| Crystal | Space group | Case | Functional | Heat of formation [eV/atom] | experiment |
|---|---|---|---|---|---|
| La3GeTe2 | Fddd | - | r²SCAN+rVV10 | -1.7 | - |
| triclinic Ac1 F1 O31 Rb32 Ti7 | #1 | - | r2SCAN meta-GGA | -2.2 | - |
| trigonal As2 Sb4 Se1 Te2 | #164 | - | r²SCAN+rVV10 | -0.1 | - |
| tetragonal Ni4 Sb2 Zr1 | #136 | - | DFT-LDA | -0.4 | - |
| rhombohedral H1 La4 Na1 Pd15 | #160 | NM calculation | r2SCAN meta-GGA | -0.7 | - |
| RuTaO4 | Cmmm | - | r2SCAN meta-GGA | -2.1 | - |
| orthorhombic Nb1 O4 V1 | #60 | - | HSE06 hybrid DFT | -2.8 | - |
| orthorhombic Al1 Cs1 Ge1 O4 | #28 | - | r2SCAN meta-GGA | -2.4 | - |
| monoclinic La2 Ni1 O6 Sn1 | #14 | - | r²SCAN+U | -2.8 | - |
| InTa3S6 | P-62m | - | r2SCAN meta-GGA | -1.1 | - |
| CaYNi4 | R-3m | - | r2SCAN meta-GGA | -0.2 | - |
| D022 VPt3 | I4/mmm | - | r2SCAN meta-GGA | -0.5 | formation enthalpy = -110 kJ/mol (direct synthesis calorimetry at 1473 K) |
| orthorhombic B5 Ni6 | #62 | - | r2SCAN meta-GGA | -0.3 | - |
| CaTi2O5 | Cmcm | - | r2SCAN meta-GGA | -3.3 | - |
| trigonal Ni1 O8 Tc2 | #165 | - | r²SCAN+U | -1.6 | - |
| monoclinic Ge2 Hf1 | #12 | - | r2SCAN meta-GGA | -0.3 | - |
| tetragonal N5 Ti4 | #87 | - | DFT (PBEsol) | -1.6 | - |
| CuS | P-3m1 | - | r2SCAN meta-GGA | -0.3 | CuS (hexagonal, P63/mmc): formation enthalpy = -53 kJ/mol, or -0.275 eV/atom |
| monoclinic Ir3 O7 | #14 | - | r2SCAN meta-GGA | -0.8 | - |
| Ag14In6Ga7IrO28 | P-3 | - | r²SCANh | -1.2 | - |
| cubic Hf4 S8 Zn1 | #216 | - | r2SCAN meta-GGA | -1.7 | - |
| triclinic Eu1 In14 Se16 Si1 Te8 | #1 | - | r²SCAN+rVV10 | -0.6 | - |
| tetragonal Hg2 Ti1 | #139 | - | r2SCAN meta-GGA | 0.0 | - |
| monoclinic Mo1 O40 Po1 Ta7 V7 | #8 | - | r²SCANh | -2.7 | - |
| tetragonal K1 Rh14 Te2 | #123 | - | r²SCAN+rVV10 | -0.1 | - |
| Aurivillius-phase SrBi4Ti4O15 | #36 | - | r2SCAN meta-GGA | -2.5 | - |
| tetragonal Ba6 Mg1 O26 Sr20 | #107 | - | r2SCAN meta-GGA | -2.8 | - |
| Na15CuSi16O16N16 | P1 | - | r2SCAN meta-GGA | -1.9 | - |
| orthorhombic Cu4 La1 Y1 | #71 | - | r2SCAN meta-GGA | -0.2 | - |
| orthorhombic Ge1 Na2 O3 | #36 | - | DFT (PBEsol) | -1.8 | - |
| trigonal H2 Mg3 Mo2 N8 W2 | #164 | - | r²SCAN+rVV10 | -1.0 | - |
| monoclinic Be1 O6 P2 | #12 | - | r²SCAN+rVV10 | -2.5 | - |